Calculated properties

Crystal; Space group; System; Method; Remark; Computed lowest direct band-gap energy E_dir [eV]; expt.
LiNa2CuSe2; P-6m2, No. 187; -; PBEsol0; -; 2.154; -
ZnSiS3; R3c, No. 161; -; HSE06@PBE; -; 1.251; -
39R-silicon carbide; R3m, No. 160; -; PBE+D3; -; 3.175; SiC (cubic, F-43m): smallest direct gap = 6.0 eV (300 K)
In2GaAlSb4; R3m, No. 160; -; r2SCANh; -; 0.301; -
InAlPSb; P3m1, No. 156; -; PBEsol; doubtful: the gap is so narrow that the bands may be crossed or inverted; 0.035; -
Cd2PbSSe2; I-4m2, No. 119; -; LDA; -; 0.881; -
cesium silver indium chloride double perovskite; -; -1% axial strain in the [111] direction; HSE06@PBE; -; 2.252; -
Cd4S3Se; P3m1, No. 156; -; PBE; -; 0.735; -
1T-tin diselenide; P-3m1, No. 164; +1.5% axial strain in the [11-20] direction; HSE06@PBE; -; 1.296; unstrained SnSe2 (CdI2 type, P-3m1): smallest direct gap = 1.62 eV (single crystal, 300 K, forbidden direct transitions, optical absorption edge)
Y4AsO4Cl; P2/m, No. 10; +1% axial strain in the [010] direction; r2SCAN; -; 1.662; -
ZrTi3O8; C222; +3.6% shear strain between [100] and [010]; HSE06; doubtful: the cells may differ in a second way, such as a distortion that only some of them made, so their differences needn't come from the stated change; 3.803; -
PbCaHf2O6; P4/mmm, No. 123; -; r2SCAN; -; 3.970; -
Ca2SSe; P3m1; on the lattice of Cd2SSe; PBEsol+D3(BJ); -; 3.691; -
wurtzite cadmium telluride; -; -; GW (G0W0 from PBE); -; 1.280; CdTe (P63mc): band gap = 1.47 eV (film, UV-Vis absorption)
rock-salt barium selenide; Fm-3m, No. 225; -; GW (G0W0 from LDA); -; 3.245; smallest direct gap = 3.66 eV (NaCl type, single crystal, 2 K, direct gap at X point)
boron nitride; P-6m2, No. 187; (0001) biaxial strain, ε∥ = +3%, ε⊥ = 0; GLLB-SC; -; 7.302; BN (hexagonal (h-BN), P63/mmc): smallest direct gap = 6.45 eV (film, doped, 300 K, photocurrent excitation spectroscopy)
h-magnesium oxide; P6_3/mmc, No. 194; -; HSE06; -; 4.829; MgO (Fm-3m): band gap = 7.8 eV
Mg2Cd2SeTe3; Amm2, No. 38; +2% axial strain in the [001] direction; revPBE; -; 1.208; -
Sn3Zr3N8; Imm2, No. 44; -; PBEsol; -; 1.005; -
PbSb2O6-type calcium metaantimonate; -; -; revPBE; -; 3.116; -
Cd5HgS3Se3; Cm, No. 8; (001) biaxial strain, ε = +3%; WC; -; 0.290; -
Cd2Sc2InGaO8; C2/m; -1% biaxial strain in the (010) plane; PBE; -; 1.883; -
BaCdAs2O7; P-1, No. 2; (001) biaxial strain, ε∥ = +3%, ε⊥ = 0; HSE06@PBE; -; 4.315; -
4H-gallium selenide; -; -; HSE06@PBE; -; 1.544; GaSe (P63mc): band gap = 3.5 eV (film, 1 layer, 77 K, scanning tunnelling spectroscopy)
CdZnSSe; P3m1, No. 156; (0001) biaxial strain, ε = +1%; PBE; -; 1.080; Cd0.5Zn0.5S0.5Se0.5 (wurtzite, P63mc): band gap = 2.43 eV (film, 300 K, optical transmission)
orthorhombic zinc germanium nitride; -; (001) biaxial strain, ε = -3%; HSE06@PBE; -; 3.347; unstrained ZnGeN2 (Pna21): band gap = 3.2 eV (powder, diffuse reflectance at room temperature)
Ca2SnGeF8; P4mm, No. 99; -; r2SCAN+rVV10; -; 4.154; -
low cristobalite (silica); -; (001) biaxial strain, ε = -1.5%; LDA; -; 5.427; unstrained SiO2 (P42/mnm): optical gap = 8.75 eV (single crystal, 290 K, optical absorption threshold)
YLuSi2O7; C2, No. 5; -1.6% axial strain in the [001] direction; HSE06@PBE; -; 6.580; -
InGaO3; Pnma, No. 62; -; LDA; -; 1.406; InGaO3 (β-Ga2O3 type, C2/m): band gap = 3.3 eV (approximate)
copper antimony diselenide; P2_1/m, No. 11; -; r2SCAN+rVV10; doubtful: the gap is so narrow that the bands may be crossed or inverted; 0.121; -
sinoite (disilicon dinitride oxide); -; at 15 gigapascals; PBE+D3; -; 6.404; -